Calculated properties

According to DFT (r2SCAN), the iron nickel arsenide Fe3NiAs4 in Pm has a volume of 14.0 Å³/atom. At the AFQMC on cohesion (with the RPA's size correction) level, LiSnCl3 (lithium trichlorostannate) in R3c shows a cohesive energy by AFQMC of 3.39 eV per atom and a share of the cohesive energy that comes from correlation of 34.9 %. According to DFT (r2SCAN), Mg6Ge2Si in Immm has a density of 2.76 g/cm³, an energy above competing phases of 0 meV/atom and a cohesive energy of 2.83 eV/atom. At the DFT (r2SCAN) level, CaAl9ZrO15(BO3) in P63/m shows a volume of 9.3 Å³/atom. In the lab, CaAl9ZrO15(BO3) (P63) shows a volume of 9.29 Å³/atom (diffraction). At the DFT (r2SCAN) level, a (021) slab of yttrium cobalt oxide Y3CoO6 in Cmc21 shows a surface energy of 1.22 J/m2. At the DFT (r2SCAN) level, the (100) surface of Mg2Ni7 in C2/m shows a surface energy of 1.98 J/m2. At the DFT (r2SCAN) level, the niobium aluminum carbide Nb3AlC in Cmcm shows a magnetic moment of 0.00 μB/atom. According to a test of r2SCAN+U's magnetic order (no splitting calculated), the strontium chromium oxide Sr2CrO5 in C2/m (remark: not an altermagnet) has a mean altermagnetic splitting in HSE06 of 0.000 eV.